CsSnClBr2 [Amm2] by MACE-MPA-0 (machine-learned potential) -> ΔH_f -1.5 eV atom⁻¹
tetragonal Ta₂WFe [P4/mmm, No. 123] by PBEsol -> DOS within ~0.4 eV of E_F 0.725 states/eV per atom, spin polarisation near the Fermi level 19.38 %, largest atomic spin magnetic moment 0.948 μB, magneto-crystalline anisotropy energy (MAE) per volume (positive values favour an easy axis) 2.504 MJ/m³, element-resolved orbital moment for the most magnetic element 0.071 μB, modulus of rigidity (Hill average) 82.54 GPa
orthorhombic TiCoSi [Pnma, No. 62] by PBEsol -> average volume per atom 13 Å3/atom
tetragonal AgScS₂ [I4̄2d, No. 122] by MACE-MPA-0 (machine-learned potential) -> C44 14.17 GPa, Γ-point frequency of the computational cell's topmost phonon branch 319.9 1/cm, Hill-averaged Poisson ratio 0.425
orthorhombic indium niobate [P2₁2₁2, No. 18] by PBEsol -> ΔH_f -2.2 eV atom⁻¹
NbFeCo4 [F-43m] by PET-OMat-S (machine-learned potential) -> ΔH_f -0.1 eV atom⁻¹
tetragonal Sc₂NiPd [P4/mmm, No. 123], superlattice, 3/3 stacking by OFR2 -> DOS within ~0.4 eV of E_F 0.695 states/eV per atom
orthorhombic Au₂Zn₃Cu₃ [Pmmm, No. 47], superlattice, 1/1 stacking by PET-OMat-S (machine-learned potential) -> average volume per atom 14 Å3/atom
Ti6GeSb [Amm2], 1 + 1 superlattice by AM05 -> DOS within ~0.4 eV of E_F 1.033 states/eV per atom
tetragonal Pt₂CuIn [I4/mmm, No. 139] by r²SCAN -> DOS within ~0.4 eV of E_F 0.272 states/eV per atom
LaAuInGa2 [Imm2] by MACE-MPA-0 (machine-learned potential) -> modulus of rigidity (Hill average) 27.18 GPa, polycrystalline Young's modulus (Hill) 72.28 GPa, Hill-averaged Poisson ratio 0.330, longitudinal sound speed in the polycrystalline material 3.523 km s⁻¹, S-wave velocity of the polycrystalline material 1.776 km s⁻¹, Θ_D (elastic) 209.2 K
tetragonal ordered Ta₀.₂₅Nb₀.₇₅Co [I4mm, No. 107] by r²SCAN -> density ρ 10.23 g/cm3, mean distance to the closest neighbouring atom 2.514 Å, unit-cell parameter a 4.449 Å, cell length c 11.41 Å, mean bond length at the Co site for 9-fold coordination 2.601 Å
tetragonal Mo₂RhCo [I4/mmm, No. 139] by PET-OMat-S (machine-learned potential) -> average volume per atom 14 Å3/atom
Bf-titanium monoboride by PET-OMAD-S (machine-learned potential) -> average volume per atom 10 Å3/atom; vs measured: TiB (Pnma): volume 10.67 Å³/atom (diffraction)
tetragonal CrRu₅ [P4/mmm, No. 123] by r²SCAN -> average volume per atom 13 Å3/atom
tetragonal Cr₄BC [P4/mbm, No. 127], superlattice, 2/2 stacking by SevenNet-0 (machine-learned potential) -> ΔH_f -0.3 eV atom⁻¹
monoclinic MgAlGaSe₄ [P2, No. 3], superlattice, 2/2 stacking by r²SCAN -> average volume per atom 25 Å3/atom
CaMgPN3 [Cm], 2 + 2 superlattice by r²SCAN -> onset of the high-absorption region (α ≥ 10/μm) 4.630 eV, 589 nm reflectivity 13.14 %, refractive index at a wavelength of 589 nm 2.137, extinction coefficient at 589 nm 0.000, refractive index at a wavelength of 193 nm 2.525, extinction coefficient at 193 nm 0.837
trigonal MnSeS [P3m1, No. 156], superlattice, 3/3 stacking by rev-vdW-DF2 -> DOS within ~0.4 eV of E_F 0.518 states/eV per atom, spin polarisation near the Fermi level -31.73 %, largest atomic spin magnetic moment 2.775 μB
orthorhombic Nb₅Ag [Cmmm, No. 65] by WC -> DOS within ~0.4 eV of E_F 0.983 states/eV per atom
tetragonal LaLuK₂F₈ [P4/mmm, No. 123], superlattice, 1/1 stacking by r²SCAN -> onset of the high-absorption region (α ≥ 10/μm) 8.034 eV, 589 nm reflectivity 4.199 %, refractive index at a wavelength of 589 nm 1.516, extinction coefficient at 589 nm 0.000, refractive index at a wavelength of 193 nm 1.657, extinction coefficient at 193 nm 0.000
monoclinic HfZrCdC [C2/m, No. 12], superlattice, 2/2 stacking by PBEsol -> calculated band gap E_g 0.0 eV
rhombohedral HfIrNiSi₃ [R3m, No. 160] by PBEsol+DMFT -> largest long-lived d-shell local moment in the paramagnetic state 0.032 μB, largest instantaneous d-electron local moment 1.015 μB, m*/m_band 1.014
D022 niobium trialuminide by RPA@r2SCAN -> ΔH_f -0.5 eV atom⁻¹